DFT results

PBE+D3 predicts that IrS$_{2}$ [Pnma, No. 62] has a cell length a of 19.766 Å, a unit-cell parameter b of 3.578 Å and a unit cell dimension c of 5.616 Å. In experiments on it, a = 19.791, b = 3.567, c = 5.624 Å (diffraction, on the paper's own axes).
PBE0 gives cubic Ba$_{2}$YTaO$_{6}$ a computed band-gap energy of 5.75 eV. In the lab, it shows a band gap of 4.6 eV (powder, diffuse reflectance).
DFT-LDA gives Mo$_{2}$BC [Cmcm, No. 63] an orientation-averaged shear modulus G of 206 GPa, an E (polycrystalline average) of 517 GPa, a ν$_{iso}$ of 0.256, a c$_{11}$ of 580 GPa, a c$_{12}$ of 228 GPa and a c$_{13}$ of 246 GPa. Experimentally, it has a Young's modulus of 460 GPa (orthorhombic).
optB86b-vdW predicts that hexagonal YAlO$_{3}$ [P6$_{3}$/mmc, No. 194] has a V/N of 11.8 Å³ per atom. As measured, it has a volume of 12.34 Å³/atom (diffraction).
vdW-DF-cx gives wurtzite AlN [P6$_{3}$mc, No. 186] a computed band-gap energy of 4.16 eV. In experiments on it, the band gap is 6.2 eV (2H, 300 K).
SCAN predicts that zinc-blende InAs [F-43m] has a formation energy from the elements of -0.33 eV/atom. Experiment gives it a formation enthalpy of -56.8 kJ/mol, or -0.294 eV/atom (298 K).
SCAN gives Cu2Sb-type Mn$_{2}$Sb a net magnetization of 0.31 Bohr magnetons per atom. As measured, it has a saturation moment per atom of 0.553 μB (polycrystal, SQUID magnetometry).
PBE0 predicts that K2Zn(CN)4 [Fd-3m] has a computed band-gap energy of 8.64 eV.
G0W0 and the Bethe-Salpeter equation, for the lowest exciton, which may be dark or indirect gives Sm4GaSbS9 [Aea2] (on the r2SCAN structure) (remark: 4f levels left out) a computed optical energy gap of 3.17 eV. Measurements on it find a band gap of 2.23 eV (orthorhombic).
rev-vdW-DF2 gives SrCd$_{2}$Sb$_{2}$ [P$\bar{3}$m1, No. 164] a formation energy from the elements of -0.52 eV/atom.
SCAN predicts that CeRhAs [Pnma, No. 62] has an orientation-averaged shear modulus G of 36.7 GPa, an E (polycrystalline average) of 99.6 GPa, a ν$_{iso}$ of 0.358, a c$_{11}$ of 126 GPa, a c$_{12}$ of 63.7 GPa and a c$_{13}$ of 89.2 GPa.
optB88-vdW gives ErPt$_{2}$ Laves phase a V/N of 18.7 Å³ per atom. Experimentally, it has a volume of 18.11 Å³/atom (diffraction).
GGA-PBE predicts that marcasite FeTe$_{2}$ [Pnnm, No. 58] has a cell length a of 5.258 Å, a unit-cell parameter b of 6.257 Å and a unit cell dimension c of 3.895 Å. Measurements on it find a = 5.26 Å (ε, oP6, on the paper's own axes).
r2SCAN0 predicts that SrCrO$_{4}$ [P2$_{1}$/c, No. 14] has a computed smallest direct gap of 5.52 eV.
MACE-MPA-0 (a learned potential that was trained on PBE), at its own relaxed structure and not DFT's gives cubic BaTiO$_{3}$ a V/N of 13.1 Å³ per atom. Measurements on BaTiO3 (Pm-3m) find a volume of 12.87 Å³/atom (diffraction).
r2SCAN meta-GGA predicts that CdI2-type CoBr$_{2}$ has a formation energy from the elements of -0.66 eV/atom. Measurements on it find a formation enthalpy of -52.8 kcal/mol (298 K).
LAK predicts that Ti$_{2}$GeC MAX phase [P6$_{3}$/mmc, No. 194] has a V/N of 13.6 Å³ per atom.
revPBE gives olivine-type Mg$_{2}$GeSe$_{4}$ a cell length a of 13.772 Å, a unit-cell parameter b of 8.027 Å and a unit cell dimension c of 6.438 Å.
PBE0 predicts that D022 TaPd3 [I4/mmm] has a V/N of 15.1 Å³ per atom. In the lab, TaPd3 (I4/mmm) shows a volume of 15.01 Å³/atom (diffraction).
r2SCAN meta-GGA gives Co2TiSi [Fm-3m] a V/N of 11.6 Å³ per atom.
optB86b-vdW predicts that Re$_{4}$Si$_{7}$ [Cm, No. 8] has a cell length a of 23.228 Å, a unit-cell parameter b of 3.153 Å, a unit cell dimension c of 8.323 Å and an angle between the a and c axes of 92.83 degrees.
LAK gives SmPd2Al3 [P6/mmm, No. 191] a longitudinal elastic wave velocity of 5.42 km/s, a transverse sound velocity of 3.07 km/s and a Debye temperature of 384 K.
rVV10 predicts that NaMgF3 [Pnma] has a c$_{33}$ of 121 GPa, a c$_{44}$ of 38.2 GPa and a c$_{66}$ of 43.8 GPa.
r2SCAN meta-GGA predicts that B2 LuIr [Pm-3m] has a formation energy from the elements of -1.01 eV/atom. In experiments on it, the formation enthalpy is -171 kJ/mol (298 K, high temperature calorimetry).